Computed values

crystal  space group  case  theory  remark  result  experiment
Cs2LaScCd2S6  C2/m  1/1 superlattice  TPSS  doubtful: it includes the strain energy of another functional's geometry  E_form -1.43 eV atom⁻¹  -
delta-AuSn  P6_3/mmc  -  WC  -  E_form -0.13 eV atom⁻¹  formation enthalpy -30.8 kJ/mol (solution calorimetry)
L12 TiPd3  Pm-3m  -  PBEsol+DMFT  -  highest long-lived on-site d-electron moment in the paramagnetic (PM) phase 0.198 μB; maximum instantaneous local moment of a d shell 1.603 μB; ratio of the quasiparticle effective mass to the band mass 1.222  -
LaCmBr6  P-6  -  HSE06  -  largest local magnetic moment (spin contribution) 6.792 μB  -
SnZnTeSe  P3m1  -  rev-vdW-DF2  -  hole effective mass (harmonic mean over directions) 0.393 m0  -
CsCl-type IrAl  -  -  PET-MAD-S 1.6 (machine-learned potential)  -  V/N 13.5 Å³ per atom  -
Sc8FeRuCo2  P21212  2 + 2 superlattice  rVV10  doubtful: it includes the strain energy of another functional's geometry  E_form -0.27 eV atom⁻¹  -
NdHg  Pm-3m  -  HISS  -  calculated energy gap 0.00 eV  -
Cu2Sn  Pnma  -  MS-B86bl  -  calculated energy gap 0.00 eV  -
LiIn2AsS2  I-4m2  -  N12  -  V/N 24.1 Å³ per atom  -
Ga2AsP  Pmc21  1 + 1 superlattice  r2SCAN+rVV10  -  V/N 21.2 Å³ per atom  -
ReWTe4  P-3m1  2/2 superlattice  r2SCAN+rVV10  -  mean density of states in a window of roughly ±0.4 eV centred on E_F 0.284 states/eV per atom; near-E_F spin polarization 52.18 %; largest local magnetic moment (spin contribution) 1.032 μB  -
Mo6MgCd  Pm-3  1 + 1 superlattice  PET-OMat-S (machine-learned potential)  -  G_VRH 27.93 GPa; VRH Young's modulus 79.67 GPa; maximum zone-centre phonon frequency ω_max of the modelled cell 344.7 cm-1; Poisson's ratio from the Hill-averaged bulk and shear moduli 0.426; longitudinal acoustic velocity (polycrystalline average) 4.887 km/s; transverse sound velocity v_t of the polycrystalline aggregate 1.754 km/s  -
Ta5VAu2  P-4m2  -  rMS-RPBEl  doubtful: it includes the strain energy of another functional's geometry  E_form -0.12 eV atom⁻¹  -
TaNbPd2  Pmma  1 + 1 superlattice  r2SCAN  -  crystal density 12.27 g/cm³; average nearest-neighbor distance ⟨d_NN⟩ 2.696 angstrom; lattice parameter along the a axis 4.668 angstrom; b lattice parameter 4.665 angstrom; c 6.052 angstrom; average distance from Ta to its 14 nearest neighbors 2.981 angstrom  -
CrRu2Zn2  I4/mmm  -  r2SCAN  -  lattice parameter along the a axis 2.891 angstrom; c 15.74 angstrom; crystal density 9.718 g/cm³; average nearest-neighbor distance ⟨d_NN⟩ 2.547 angstrom; average distance from Zn to its 12 nearest neighbors 2.710 angstrom  -
Ti2W2Co2CuAg  Pm  1 + 1 superlattice  EAM (force field)  doubtful: it relaxed to a cell whose proportions differ from the given one's by over 8%  bulk modulus K 154 GPa  -
CrHfCN  Pmma  2/2 superlattice  LDA  doubtful  E_form -0.81 eV atom⁻¹  -
rock-salt PbS  -  -  PBEsol  -  V/N 25.6 Å³ per atom  volume 25.98 Å³/atom (200 K, diffraction)
CaMgCu2  P4/mmm  -  LDA  -  mean density of states in a window of roughly ±0.4 eV centred on E_F 0.435 states/eV per atom  -
cubic Laves phase TaCr2  -  -  LDA  doubtful: it includes the strain energy of another functional's geometry  E_form -0.10 eV atom⁻¹  formation enthalpy -27 kJ/mol, or -0.0933 eV/atom (cubic, 298 K)
LaZnGa2Ge  I4mm  -  MS1  -  mean density of states in a window of roughly ±0.4 eV centred on E_F 0.364 states/eV per atom  -
UPS  P4/nmm  -  LDA  -  calculated energy gap 0.00 eV  band gap 0 eV (metallic, no gap)
L10 VPt  -  -  LDA  -  V/N 13.5 Å³ per atom  volume 14.08 Å³/atom (diffraction)
AgAsS  Pnma  -  PBEsol  -  V/N 22.7 Å³ per atom  -
Mn2NiPdAl4  Pmmm  2/2 superlattice  PBEsol  -  magnetic moment 0.50 μB/atom  -
Al2SeS  Cmme  2 + 2 superlattice  HSE06  -  crystal density 3.675 g/cm³; average nearest-neighbor distance ⟨d_NN⟩ 2.397 angstrom; lattice parameter along the a axis 5.301 angstrom; b lattice parameter 10.63 angstrom; c 10.59 angstrom; average distance from S to its 5 nearest neighbors 2.559 angstrom  -
MgHf2  R-3m  -  PET-MAD-S 1.6 (machine-learned potential)  -  bulk modulus K 69 GPa  -
AuInGeSe2S2  C2  1/1 superlattice  SevenNet-l3i5 (machine-learned potential)  -  maximum zone-centre phonon frequency ω_max of the modelled cell 329.3 cm-1  -
Ni2MnFe  Pmmm  3/3 superlattice  r2SCAN-L  doubtful: it includes the strain energy of another functional's geometry  E_form -0.02 eV atom⁻¹  -
AgInSeS  Pm  1 + 1 superlattice  HSE06  -  mean density of states in a window of roughly ±0.4 eV centred on E_F 0.094 states/eV per atom  -
OsRuN4  P2/m  1/1 superlattice  HSE06  -  mean density of states in a window of roughly ±0.4 eV centred on E_F 0.193 states/eV per atom; G_VRH 237.0 GPa; VRH Young's modulus 585.6 GPa; maximum zone-centre phonon frequency ω_max of the modelled cell 1041 cm-1; Poisson's ratio from the Hill-averaged bulk and shear moduli 0.236; longitudinal acoustic velocity (polycrystalline average) 7.937 km/s  -